DFT results

- nine-layer rhombohedral BaRuO3: HSEsol theoretical band gap 1.32 eV
- BaPd(IO3)4 (space group P1), geometry optimized with r2SCAN: HSE06 with spin-orbit coupling theoretical band gap 3.76 eV; vs measured: band gap = 1.97 eV (UV-vis diffuse reflectance)
- parawollastonite-type CdSiO3: HSE06+D3 theoretical band gap 4.53 eV; vs measured: band gap = 5.1 eV (powder, 10 K, synchrotron UV-VUV luminescence excitation edge)
- Dy4GaSbS9 (space group Aea2): HSE06+D3 (remark: 4f levels left out) theoretical band gap 3.03 eV; vs measured: band gap = 2.58 eV (orthorhombic)
- scheelite-type NaIO4 (space group I41/a): r2SCAN0 theoretical band gap 5.31 eV
- TlHgCl3 (space group Pnma), on the r2SCAN+rVV10 structure: hybrid DFT (HSE06) theoretical band gap 3.46 eV; vs measured: band gap = 2.74 eV (single crystal, 292 K, optical absorption edge)
- Cs2SO4 (space group Pnma): r2SCAN+rVV10 theoretical band gap 6.16 eV
- CoFe2O4 (space group Imma): HSEsol theoretical band gap 1.82 eV
- BaFeF4 (space group Cmc21): r2SCAN+rVV10 theoretical band gap 1.40 eV
- rock-salt YbSe (space group Fm-3m): optB88-vdW theoretical band gap 0.00 eV; vs measured: optical gap = 1.5 eV (optical absorption)
- rhombohedral B4C (space group R-3m): rVV10 theoretical band gap 1.59 eV; vs measured: band gap = 2.09 eV (optical measurements)
- rock-salt FeO, structure optimized with r2SCAN+U: HISS theoretical band gap 3.76 eV
- BaV2O6·H2O (space group P212121): hybrid DFT (HSE06) theoretical band gap 4.89 eV
- EuZn2P2 (space group P-3m1): DFT (PBE) theoretical band gap 0.00 eV
- marcasite-type RuSb2: optB88-vdW theoretical band gap 0.06 eV; vs measured: band gap = 0.29 eV (marcasite, single crystal, electrical resistivity)
- wurtz-stannite AgCd2GaS4, geometry optimized with r2SCAN: LC-ωPBE theoretical band gap 7.10 eV; vs measured: band gap = 2.28 eV (single crystal, 297 K, optical absorption edge)